[HSE06] H4Si3O4 (P21): calculated band gap = 7.3 eV
[r2SCAN+rVV10] Au (R-3c): volume = 18 Å³/atom; vs expt.: Au (Fm-3m): volume 16.96 Å³/atom (diffraction)
[r2SCAN+rVV10] Ca2C3 (#205): density = 2.35 g/cm³, energy above competing phases = 35 meV/atom, cohesive energy = 5.77 eV/atom
[r²SCAN] ZnBe4Te5 (#82): calculated least direct gap = 2.94 eV